First-principles data

We ran r²SCAN on monoclinic B2Ba2Pt7Sr in #12 and found that its length of lattice vector a is 9.767 angstrom, its cell length b is 5.639 angstrom and its length of lattice vector c is 8.553 angstrom.

We ran vdW-DF2 on triclinic Ag2F8PdSn in #2 (remark: doubtful) and found that its orientationally averaged effective hole mass (harmonic average) is 4.346 mₑ.

When orthorhombic Cr2Fe in #69 is calculated with MEAM (force field) (remark: without LO-TO splitting), the maximum zone-center phonon frequency (no LO-TO splitting) is 253 cm^-1.

We ran SevenNet-0 (machine-learned potential) on orthorhombic manganese tetraboride in #58 and found that its Hill shear modulus is 111.4 GPa, its Young's modulus (Voigt–Reuss–Hill average) is 282.6 GPa, its isotropic Poisson ratio (VRH) is 0.269, its polycrystalline longitudinal elastic wave velocity vl is 8.816 km s⁻¹, its isotropic aggregate VS is 4.956 km s⁻¹ and its Debye temperature ΘD from the average sound velocity is 850.6 K. As measured, MnB4 (monoclinic, P21/c) has a Debye temperature of 1095 K (calorimetric, thermal-relaxation calorimetry).

We ran r2SCAN+D4 on orthorhombic AsBi6O6S11Sb6 in #35 (remark: doubtful) and found that its largest on-site spin moment is 0.048 Bohr magnetons.

We ran PBEsol on the (001) surface of CaNi4Si2 in P42/mnm (3.6 Å film) and found that its E_surf is 1.95 J m-2.

We ran HISS on CsHO in Pnma and found that its computed bandgap is 6.08 eV.

We ran r2SCAN+rVV10 on the Zr_{Ca} defect in scheelite calcium tungstate (Zr doping level: 25%) (remark: doubtful: the moment doesn't fit the electron count, so bands are partly filled on this k-mesh) and found that its net spin magnetization integrated over the cell is 1.259 Bohr magnetons and its largest on-site spin moment is 0.807 Bohr magnetons.

We ran r2SCAN+D3(BJ)-ATM on the neutral La_{Sr} defect (site 1 of 2) in monoclinic InLaSr2Te4 in #10 (simulation box of 32 atoms) and found that its computed width of the largest electronic gap close to EF is 0.385 eV and its computed E_LUMO − E_HOMO is 0.000 eV.

We ran r2SCAN+SOC on a (11-20)-oriented rhombohedral AuBa2Si surface in #160 (6.7 Å thick film) (remark: doubtful: it includes the strain energy of another functional's geometry) and found that its E_surf is 0.54 J m-2.

We ran MACE-MPA-0 (machine-learned potential) on monoclinic Al2Mg3Tl4 in #12 and found that its volume is 24.8 Å3/atom.

When XA-type CoFe2Si is calculated with r²SCAN, the average DOS within approximately ±0.4 eV of the Fermi level is 0.498 states/eV per atom, the spin polarization near the Fermi level is 6.20 % and the largest on-site spin moment is 2.793 Bohr magnetons.